With PET-OMat-S (machine-learned potential), we obtain for zinc germanium nitride [R-3m, #166] a bulk modulus K of 193 GPa.

Calculations on B2 nickel monoaluminide with DFT (PBE) yield a V/N of 12.1 Å^3/atom. As measured, NiAl (Pm-3m) has a volume of 11.96 Å³/atom (diffraction).

Calculations on Ni4PtGe3 [Pm, #6] with DFT (LDA) yield a theoretical electronic band gap of 0.00 eV.

Calculations on In2NP [P-4m2, #115] with MACE-MPA-0 (machine-learned potential) (remark: without LO-TO splitting) yield a highest phonon wavenumber at q = 0 (without LO–TO splitting) of 403 cm-1.

Calculations on W4S5Se3 [Cm, #8] (Cm order with 55% unlike pairs) with HSE06@PBE yield a theoretical electronic band gap of 1.38 eV.

Calculations on Pt2CuAl2 [P3m1, #156] with DFT (PBEsol) yield a DOS near E_F (about ±0.2 eV) of 0.459 states/eV per atom.

Calculations on Ti4Al2CN [P-3m1, #164] with revPBE yield a DOS near E_F (about ±0.2 eV) of 0.450 states/eV per atom.

Calculations on Ga2PSb [R-3m, #166] (on the lattice of In2PSb) with DFT (PBEsol) (remark: without LO-TO splitting) yield a highest phonon wavenumber at q = 0 (without LO–TO splitting) of 131 cm-1.

With DFT (PBE), we obtain for wurtzite ZnO [P63mc] (-1.2% uniaxial strain along [0001]) (remark: without LO-TO splitting) a highest phonon wavenumber at q = 0 (without LO–TO splitting) of 513 cm-1. Measurements on unstrained ZnO (P63mc) find a highest zone-centre phonon of 551.7 cm⁻¹ (single crystal, 10 K, inelastic neutron scattering).

Calculations on Zr3C2 [P63/mmc, #194] with vdW-DF-cx yield a DOS near E_F (about ±0.2 eV) of 0.216 states/eV per atom.

With rev-vdW-DF2, we obtain for SnWS2Se2 [P2/m] (at 1 GPa) a cell parameter a of 5.603 Å, a b-axis length of 3.467 Å, a lattice parameter c of 6.770 Å, a ρ of 6.637 g/cm^3, a mean distance to the closest neighbouring atom of 2.504 Å and a shortest bond length from S to its first coordination sphere of 2.442 Å.

With DFT (PBEsol), we obtain for Tl2MgZnH6 [Fm-3m] (+2.4% biaxial strain in the (110) plane) a ρ of 6.785 g/cm^3, a mean distance to the closest neighbouring atom of 2.061 Å, a shortest bond length from Tl to its first coordination sphere of 2.731 Å, a longest center-to-vertex distance in the Tl coordination polyhedron of 2.831 Å and a strain component in the direction normal to (110) of -1.236 %.

With PET-OMat-S (machine-learned potential), we obtain for MgZn3O4 [P3m1, #156] (+0.8% biaxial strain in the (0001) plane) a strain energy per atom of 1.018 meV per atom and an average of the two in-plane principal stresses (tension taken as positive) of 1.650 GPa.

With r2SCAN+SOC, we obtain for InGaSb2 [R-3m, #166] a DOS near E_F (about ±0.2 eV) of 0.526 states/eV per atom and a Fermi-surface average of v_F of 8.918 10⁵ m/s.

Calculations on TlInS3 [R3m, #160] (-1% biaxial strain in the (0001) plane) with PBE+D3(BJ) yield a cell parameter a of 3.840 Å, a lattice parameter c of 26.14 Å, a ρ of 6.198 g/cm^3, a mean distance to the closest neighbouring atom of 2.609 Å, a shortest bond length from Tl to its first coordination sphere of 2.583 Å and a longest center-to-vertex distance in the Tl coordination polyhedron of 2.910 Å.

With AM05, we obtain for Pb2BiTaO6 [P4/mmm, #123] a DOS near E_F (about ±0.2 eV) of 0.179 states/eV per atom.

Calculations on AuInCl4 [C2/m, #12] (at 2 GPa) with PBE+D3(BJ) yield a V/N of 23.4 Å^3/atom.

Calculations on GaAlSbBi [P3m1, #156] (-1.5% biaxial strain in the (0001) plane) with DFT (PBE) yield a strain component in the direction normal to (0001) of 0.624 %.

Calculations on mercuric telluride [F-43m, #216] (+1.6% uniaxial strain along [110]) with DFT (PBE) yield a lowest Γ-point phonon frequency excluding acoustic modes (imaginary reported as negative) of 94.62 cm-1.

With SevenNet-0 (machine-learned potential), we obtain for Ba2YRuO6 [Fm-3m] an enthalpy of formation of -2.47 eV atom⁻¹.

Calculations on Au4InGe [P-6m2, #187] (on the lattice of Li4InGe) with DFT (PBE) yield a DOS near E_F (about ±0.2 eV) of 0.343 states/eV per atom.

Calculations on AgAuRe2O8 [I-4] with DFT (PBE) (remark: doubtful: it includes the strain energy of another functional's geometry) yield an enthalpy of formation of -1.17 eV atom⁻¹.

Calculations on In6Se7 [P21/m, #11] (at 1.5 GPa) with DFT (LDA) yield a theoretical electronic band gap of 0.00 eV. Measurements on In6Se7 (P21/m) at ambient pressure find a band gap of 0.52 eV (thermal activation of intrinsic conductivity).

Calculations on Pt4PdNi3Si8 [Pm] (-1.6% biaxial strain in the (001) plane) with DFT (LDA) yield a longest center-to-vertex distance in the Ni coordination polyhedron of 2.849 Å and a strain component in the direction normal to (001) of 1.734 %.

Calculations on ScYTi2O6 [R32, #155] (at 4.5 GPa) with DFT (LDA) yield a DOS near E_F (about ±0.2 eV) of 0.611 states/eV per atom, a near-E_F spin polarization of 27.31 % and a maximum atom-resolved spin moment of 0.402 Bohr magnetons.

Calculations on WMoS2Se2 [P-6m2, #187] with PET-OMAD-S+D3(BJ) (machine-learned potential) yield a lowest Γ-point phonon frequency excluding acoustic modes (imaginary reported as negative) of 36.24 cm-1.

Calculations on Cu [Fm-3m] (+0.8% uniaxial strain along [110]) with PET-OMat-S (machine-learned potential) yield a strain energy per atom of 0.311 meV per atom and a uniaxial normal stress (compression negative) of 1.026 GPa.

With optB88-vdW, we obtain for BaCaTi2O6 [Fm-3m] (remark: doubtful) a hole effective mass (harmonic mean over directions) of 1.145 mₑ.

With PET-OMat-S (machine-learned potential), we obtain for Na6GeTe [P-6m2] a lowest Γ-point phonon frequency excluding acoustic modes (imaginary reported as negative) of 31.37 cm-1.

With DFT (PBE), we obtain for GaAlNP [Pmm2, #25] (-0.5% biaxial strain in the (001) plane) (remark: doubtful) a DOS near E_F (about ±0.2 eV) of 0.042 states/eV per atom.

With DFT (PBEsol), we obtain for SiGe [P3m1] (+3% biaxial strain in the (11-20) plane) an average of the two in-plane principal stresses (tension taken as positive) of 5.033 GPa.

Calculations on Ag2BrI [R3m, #160] with DFT (PBEsol) yield a V/N of 31.5 Å^3/atom.